Simulation summary

Within PET-OMat-S (machine-learned potential), Cd₃Nb [Pm-3m] (remark: without LO-TO splitting) is found to have a highest-frequency Γ mode without LO–TO splitting of 168 cm^-1.

BeMg₂O₃ [Imm2] was studied in DFT-PBEsol (remark: without LO-TO splitting), where its highest-frequency Γ mode without LO–TO splitting equals 721 cm^-1.

Within HSE06+D3, CF₂Sc₂ [R-3m] (remark: without LO-TO splitting) is found to have a highest-frequency Γ mode without LO–TO splitting of 698 cm^-1.

BiFeB2O6 [R-3] was studied in DFT-PBEsol (remark: not the ground state; without LO-TO splitting), where its highest-frequency Γ mode without LO–TO splitting equals 1210 cm^-1.

Experimentally, unstrained AlAs (zinc blende, F-43m) has a highest zone-centre phonon of 363 cm⁻¹ (Raman). Within optB88-vdW, B8 aluminum arsenide ((0001) in-plane biaxial strain of -1.2%) (remark: without LO-TO splitting) is found to have a highest-frequency Γ mode without LO–TO splitting of 346 cm^-1.

Within PET-OMAD-S (machine-learned potential), SrAu5 [F-43m] (remark: without LO-TO splitting) is found to have a highest-frequency Γ mode without LO–TO splitting of 208 cm^-1.

aluminum monotelluride (AlTe) [R-3m] was studied in HSE06+D3(BJ) (remark: without LO-TO splitting), where its highest-frequency Γ mode without LO–TO splitting equals 461 cm^-1.

Within DFT-PBEsol, layered antiperovskite Br₃Li₇O₂ (remark: without LO-TO splitting) is found to have a highest-frequency Γ mode without LO–TO splitting of 581 cm^-1.

Within DFT-HSE06, SrCaNBr [R-3m] (remark: without LO-TO splitting) is found to have a highest-frequency Γ mode without LO–TO splitting of 475 cm^-1.

Within DFT-HSE06, BaMg₂PtSi [I4mm] (remark: without LO-TO splitting) is found to have a highest-frequency Γ mode without LO–TO splitting of 302 cm^-1.

Cu₄InSn [F-43m] was studied in PET-MAD-S 1.6 (machine-learned potential) (remark: without LO-TO splitting), where its highest-frequency Γ mode without LO–TO splitting equals 270 cm^-1.

MoAs2 [C2/m] (started as C2/m) was studied in PET-OMAD-S (machine-learned potential) (remark: without LO-TO splitting), where its highest-frequency Γ mode without LO–TO splitting equals 295 cm^-1.

SnSi2O6 [Ima2] was studied in DFT-HSE06 (remark: without LO-TO splitting), where its highest-frequency Γ mode without LO–TO splitting equals 1169 cm^-1.

Within MACE-MPA-0 (machine-learned potential), AsGa₃InSb₃ [Pmm2] (uniaxially strained by -0.75% along [100]) (remark: without LO-TO splitting) is found to have a highest-frequency Γ mode without LO–TO splitting of 219 cm^-1.

Zr2RuSi2 [P4/mbm] was studied in PET-OMat-S (machine-learned potential) (remark: without LO-TO splitting), where its highest-frequency Γ mode without LO–TO splitting equals 445 cm^-1.

HfS₂Te₂Zr [Cm] ((100) in-plane biaxial strain of +2%) was studied in rVV10 (remark: without LO-TO splitting), where its highest-frequency Γ mode without LO–TO splitting equals 285 cm^-1.

Within SevenNet-l3i5+D3(BJ) (machine-learned potential), Bi₂MgTe₄ [R-3m] (under +3.6% shear between [0001] and [1-100]) (remark: without LO-TO splitting) is found to have a highest-frequency Γ mode without LO–TO splitting of 194 cm^-1.

AlSiTe [R-3m] (under +3% shear between [1-100] and [0001]) was studied in r2SCAN+rVV10 (remark: without LO-TO splitting), where its highest-frequency Γ mode without LO–TO splitting equals 488 cm^-1.

RbK2LaCl6 [R3] (+4.5% uniaxial strain along [0001], other dimensions held) was studied in DFT-r2SCAN (remark: without LO-TO splitting), where its highest-frequency Γ mode without LO–TO splitting equals 237 cm^-1.

Within PET-OMat-S+D3(BJ) (machine-learned potential), Na₂PdS₂ [Immm] (remark: without LO-TO splitting) is found to have a highest-frequency Γ mode without LO–TO splitting of 332 cm^-1.

Within PET-OMAD-S (machine-learned potential), Hg2SeTe [P3m1] (+2.25% uniaxial strain along [1-100], other dimensions held) (remark: without LO-TO splitting) is found to have a highest-frequency Γ mode without LO–TO splitting of 163 cm^-1.

TiW [Fd-3m] (constrained to the VW lattice) was studied in DFT-r2SCAN (remark: without LO-TO splitting), where its highest-frequency Γ mode without LO–TO splitting equals 286 cm^-1.

Measurements on unstrained ZnTe (zinc blende, F-43m) find a highest zone-centre phonon of 177 cm⁻¹ (single crystal, 300 K, off-resonance Raman). zinc telluride (ZnTe) [P6₄22] ((11-20) in-plane biaxial strain of +1.2%) was studied in WC (remark: without LO-TO splitting), where its highest-frequency Γ mode without LO–TO splitting equals 209 cm^-1.

AgCu₈ [I4/mmm] was studied in DFT-PBEsol (remark: without LO-TO splitting), where its highest-frequency Γ mode without LO–TO splitting equals 256 cm^-1.

Within rev-vdW-DF2, WPt2 [Immm] (at 8 GPa) (remark: without LO-TO splitting) is found to have a highest-frequency Γ mode without LO–TO splitting of 198 cm^-1.

Within DFT-PBEsol, Ni2CuZn4 [I4/mmm] (remark: without LO-TO splitting) is found to have a highest-frequency Γ mode without LO–TO splitting of 279 cm^-1.

Ag₂MnPbTe₄ [I-42m] (constrained to the Ag₂HgPbTe₄ lattice) was studied in SevenNet-l3i5 (machine-learned potential) (remark: without LO-TO splitting), where its highest-frequency Γ mode without LO–TO splitting equals 197 cm^-1.

K2ThBr6 [P-31m] was studied in rVV10 (remark: without LO-TO splitting), where its highest-frequency Γ mode without LO–TO splitting equals 170 cm^-1.

Within DFT-PBEsol, SrCa5P3At3 [Cm] (remark: without LO-TO splitting) is found to have a highest-frequency Γ mode without LO–TO splitting of 265 cm^-1.

Within HISS, CuGdGe₂Mn [I-4m2] (remark: without LO-TO splitting) is found to have a highest-frequency Γ mode without LO–TO splitting of 257 cm^-1.

AgAuMgZr [F-43m] was studied in DFT-r2SCAN (remark: without LO-TO splitting), where its highest-frequency Γ mode without LO–TO splitting equals 237 cm^-1.

Within DFT-PBEsol, Pb2O3 [P21/c] (+3% uniaxial strain along [100]) (remark: without LO-TO splitting) is found to have a highest-frequency Γ mode without LO–TO splitting of 548 cm^-1.